Ge2 S3 Sn1 (I4/mmm) / PBE / lowest optical phonon at the zone centre (negative if imaginary) -119.7 cm⁻¹
Al2 Cu1 Rh1 (P4/mmm), +2% biaxial strain parallel to (001), zero out-of-plane strain / PET-OMAD-S (machine-learned potential) / lowest optical phonon at the zone centre (negative if imaginary) 121.5 cm⁻¹
Ga1 In1 P1 Sb1 (Pmm2), -1.6% (001) biaxial strain / PBE / lowest optical phonon at the zone centre (negative if imaginary) 50.69 cm⁻¹
Al1 O6 Pb2 Ta1 (Pmm2) / SevenNet-l3i5 (machine-learned potential) / lowest optical phonon at the zone centre (negative if imaginary) 20.70 cm⁻¹
Cd1 Mg3 O4 (Pm-3m), under 6 GPa pressure / PBEsol / lowest optical phonon at the zone centre (negative if imaginary) 137.4 cm⁻¹ / mean electronic relative permittivity 3.877 / long-wavelength refractive index (mean over directions) 1.969 / birefringence (extraordinary less ordinary index) 0.000
La2 O6 Si1 Zn1 (P4/mmm) / PBEsol / lowest optical phonon at the zone centre (negative if imaginary) -121.7 cm⁻¹
WSi2 (tungsten silicide) (P4/mmm) / r2SCAN / lowest optical phonon at the zone centre (negative if imaginary) 207.7 cm⁻¹
MoSe2 (molybdenum(IV) selenide), 2D form, under an in-plane biaxial strain of -0.5% / Stillinger-Weber (force field) / lowest optical phonon at the zone centre (negative if imaginary) 166.7 cm⁻¹
CuPt-ordered InGaSb2, +0.75% (0001) biaxial strain / r2SCAN / lowest optical phonon at the zone centre (negative if imaginary) 40.68 cm⁻¹
Ba1 O6 Sr1 Zr2 (P4/mmm) / PET-MAD-S 1.6 (machine-learned potential) / lowest optical phonon at the zone centre (negative if imaginary) -30.81 cm⁻¹
S1 Se1 Zn2 (P-4m2) / PBEsol / lowest optical phonon at the zone centre (negative if imaginary) 77.99 cm⁻¹ / mean electronic relative permittivity 6.735
BP (P-6m2), +2% biaxial strain in the (0001) plane, other dimensions held / rev-vdW-DF2 / lowest optical phonon at the zone centre (negative if imaginary) 40.56 cm⁻¹
Hf2 K1 O6 Sc1 (I-42m) / SevenNet-0 (machine-learned potential) / lowest optical phonon at the zone centre (negative if imaginary) -208.1 cm⁻¹
Cu2 Ga1 In1 O4 (Pmma) / PBE / lowest optical phonon at the zone centre (negative if imaginary) 41.33 cm⁻¹
Al2 As2 Ga1 P1 (P3m1), +2.25% biaxial strain parallel to (0001), zero out-of-plane strain / PBE / lowest optical phonon at the zone centre (negative if imaginary) 69.40 cm⁻¹
Cd7 Mg1 Se8 (P3m1) / PET-OMat-S (machine-learned potential) / lowest optical phonon at the zone centre (negative if imaginary) 17.85 cm⁻¹
CdPdAl2 (Fm-3m) / revPBE / lowest optical phonon at the zone centre (negative if imaginary) 52.85 cm⁻¹
Mg1 O2 Zn1 (P-4m2), +1.5% biaxial strain parallel to (001), zero out-of-plane strain / r2SCAN / lowest optical phonon at the zone centre (negative if imaginary) 191.8 cm⁻¹ / mean electronic relative permittivity 3.474
Ba3ZrNb2O9 (P4/mmm) / SevenNet-l3i5 (machine-learned potential) / lowest optical phonon at the zone centre (negative if imaginary) 64.62 cm⁻¹
Al1 Mo1 Ti1 W1 (F-43m) / PBE / lowest optical phonon at the zone centre (negative if imaginary) 125.4 cm⁻¹
Al1 W1 (Cmmm), keeping the TiW lattice / LDA / lowest optical phonon at the zone centre (negative if imaginary) -76.57 cm⁻¹
Al1 Ga1 N2 (P3m1), +2% biaxial strain parallel to (0001), zero out-of-plane strain / PBE / lowest optical phonon at the zone centre (negative if imaginary) 117.6 cm⁻¹ / mean electronic relative permittivity 5.349 / long-wavelength refractive index (mean over directions) 2.313 / birefringence (extraordinary less ordinary index) 0.019; vs observed: Al0.5Ga0.5N (alloy, P63mc): electronic permittivity 4.4 (film, in the basal plane, infrared ellipsometry)
V3Mn3Sn2 (Amm2) / SevenNet-l3i5 (machine-learned potential) / lowest optical phonon at the zone centre (negative if imaginary) 80.63 cm⁻¹
TiTaW (Imma) / SevenNet-l3i5 (machine-learned potential) / lowest optical phonon at the zone centre (negative if imaginary) 90.33 cm⁻¹
wurtzite AlSb (P63mc), +1.5% shear strain between [1-100] and [0001] / PBEsol / lowest optical phonon at the zone centre (negative if imaginary) 43.96 cm⁻¹
Al2 N5 Sc3 (C2/m) / PET-OMAD-S (machine-learned potential) / lowest optical phonon at the zone centre (negative if imaginary) 187.6 cm⁻¹
Bi2 S3 Sb2 Se1 Te2, 2D form / PET-OMat-S (machine-learned potential) / lowest optical phonon at the zone centre (negative if imaginary) 24.80 cm⁻¹
Si4 W1 Zr3 (Pm) / PET-MAD-S 1.6 (machine-learned potential) / lowest optical phonon at the zone centre (negative if imaginary) 112.7 cm⁻¹
CdCl2 (R-3m) / LDA / lowest optical phonon at the zone centre (negative if imaginary) 137.4 cm⁻¹
FeSe (ferrous selenide), 2D form / PBEsol (remark: doubtful) / lowest optical phonon at the zone centre (negative if imaginary) 148.0 cm⁻¹
Ga1 N3 Sc2 (P-3m1) / SevenNet-0 (machine-learned potential) / lowest optical phonon at the zone centre (negative if imaginary) 98.01 cm⁻¹
t-tellurium, ε_[0001] = +1.2%, uniaxial / r2SCAN / lowest optical phonon at the zone centre (negative if imaginary) 81.61 cm⁻¹